BaCa(O2)2 [No. 2] was studied in PBE0 (remark: without LO-TO splitting), where its highest zone-center phonon frequency equals 995 cm-1.

Within r2SCAN, with a whole hole, Al9O12(NO2)F2 [No. 2] (element: N, hole: whole) is found to have a first inflection of the N K edge with a whole hole of 400.8 eV, a first peak of the N K edge with a whole hole of 401.2 eV, a cross-section at the first peak of the N K edge with a whole hole of 7.130 Mb and a tallest peak of the N K edge with a whole hole of 401.2 eV.

Within r2SCAN+U, Mn2PtO6 [Pbcn] is found to have a bulk modulus of 234 GPa.

Within DFT (r2SCAN), the (100) surface plane of PbPt2S3 [No. 92] (remark: perhaps lowered by a distortion) is found to have a surface energy of 0.74 J/m2.

La3CuO6 [No. 10] was studied in Boltzmann equation in r2SCAN+U, where its share of the lattice thermal conductivity that is tunnelling between modes at 300 K by the Boltzmann equation in r2SCAN+U equals 5.35 %, its ratio of the best direction's lattice thermal conductivity to the worst's at 300 K by the Boltzmann equation in r2SCAN+U equals 1.22, its lattice thermal conductivity in its worst direction at 300 K by the Boltzmann equation in r2SCAN+U equals 5.28 W/(m K), its mean width of the phonons, as a share of their frequency, at 300 K by the Boltzmann equation in r2SCAN+U equals 2.17 % and its mean lattice thermal conductivity at 300 K by the Boltzmann equation in r2SCAN+U equals 5.99 W/(m K).

Within r2SCAN, with independent particles, W23Si44Bi8As2 [No. 12] is found to have a film's extinction coefficient k at 365 nm of 2.47 and a film's refractive index n at 365 nm of 3.70.

Within DFT (r2SCAN), BeAlSiO3N [No. 29] is found to have a density of 2.93 g/cm³, an energy above competing phases of 137 meV/atom and a cohesive energy of 6.18 eV/atom.

Within Eliashberg theory (on r2SCAN's linear response, with PBEsol's spin-orbit correction), In3Te4 [No. 166] (spin-orbit: if heavy) is found to have a coherence length without defects in r2SCAN, with any correction for spin-orbit coupling of 776 nm and a product of λ and the phonons' mean square energy in r2SCAN, with any correction for spin-orbit coupling of 36 meV².

zincblende zinc monosulfide was studied in r2SCAN+rVV10, where its volume equals 19.4 Å³/atom. When ZnS (F-43m) is measured, the volume is 19.78 Å³/atom (diffraction).

Se3S [P3121] (temperature: 300) was studied in r2SCAN+rVV10, where its lattice thermal conductivity in its best direction at 300 K by the Boltzmann equation in r2SCAN equals 3.06 W/(m K), its mean lattice thermal conductivity with one isotope of each element at 300 K by the Boltzmann equation in r2SCAN equals 1.50 W/(m K), its share of the heat-carrying phonons' scattering that is by four-phonon collisions at 300 K by the Boltzmann equation in r2SCAN equals 10.0 %, its free path beyond which half of the heat is carried at 300 K by the Boltzmann equation in r2SCAN equals 11.3 nm, its lattice thermal conductivity along a at 300 K by the Boltzmann equation in r2SCAN equals 0.70 W/(m K) and its lattice thermal conductivity along b at 300 K by the Boltzmann equation in r2SCAN equals 0.70 W/(m K).

Within r2SCAN, from the optical spectrum, CaTi2O4 [Cmcm] is found to have a plasma energy of the free electrons of 2.01 eV.

Within r2SCAN+rVV10, Na2Pb2Te3 [R-3m] is found to have a bulk modulus of 34 GPa.

hafnium tritelluride [No. 11] was studied in r2SCAN+rVV10, where its bulk modulus equals 36 GPa. Experiment gives it a bulk modulus of 45.3 GPa (295 K, high-pressure synchrotron powder diffraction).

Ba3LaLu2ScO9 [No. 107] was studied in DFT (r2SCAN), where its density equals 6.88 g/cm³, its energy above competing phases equals 58 meV/atom and its cohesive energy equals 6.43 eV/atom.

Within DFT (PBEsol), MgNi3Ge2 [No. 183] is found to have a shear modulus of 61 GPa and a Young's modulus of 157 GPa.

Tm2GaAs2 [No. 129] (no spin) was studied in DFT (r2SCAN), where its density equals 8.20 g/cm³ and its states at Fermi level equals 0.189 per eV per atom.

SrCaGe3 [No. 62] was studied in DFT (PBEsol), where its bulk modulus equals 49 GPa.

Within DFT (r2SCAN), Na4BeN2 [No. 166] is found to have a shear modulus of 26 GPa and a Young's modulus of 66 GPa.

Zr8Al4C11 [No. 194] was studied in DFT (r2SCAN), where its net magnetic moment equals 0.00 μB/atom.

Within hybrid DFT (HSE06), MgTa2O4 [No. 58] (temperature: 300, grain: 20) is found to have a lattice thermal conductivity along c at 300 K by the Boltzmann equation in HSE06 of 54.94 W/(m K).

The (100) surface plane of nickel(IV) oxide [No. 227] (no spin) was studied in r2SCAN+U, where its surface energy equals 1.59 J/m2.

Within DFT (r2SCAN), CaAl3 [Pm-3m] is found to have a volume of 19.6 Å³/atom.

In3Br4 [Pm-3m] was studied in r2SCAN+rVV10, where its spin polarisation of the current, negative for the minority spin equals 0.00 %, its root-mean-square Fermi velocity equals 6.22 10⁵ m/s, its lowest plasma frequency of any direction equals 3.31 eV, its resistivity times mean free path equals 28.4 10⁻¹⁶ Ω m², its resistivity times mean free path, along the best axis equals 28.4 10⁻¹⁶ Ω m² and its resistivity times mean free path, along the worst axis equals 28.4 10⁻¹⁶ Ω m².

Within DFT (r2SCAN), Nb4VBe2Si [No. 140] (remark: the magnetic order is undecided) is found to have a largest atomic moment of 0.34 μB, a magnetisation of 0.05 T, a size of the spin polarisation at Fermi level of 28 % and a lead of parallel spins over the best other order of 1.6 meV per magnetic atom.